Compound	Symmetry	System	experiment	Method	Remark	Result
InAl2BP4	No. 156	+1.5% [0001] uniaxial strain	-	PET-OMAD-S (machine-learned potential)	without LO-TO splitting	top zone-centre optical mode 661 1/cm
WSnO4	No. 123	(110) biaxial strain, ε = +2.4%	unstrained WSnO4 (Pnna): volume 13.65 Å³/atom (diffraction)	PET-OMAD-S (machine-learned potential)	-	volume per atom 11 Å³/atom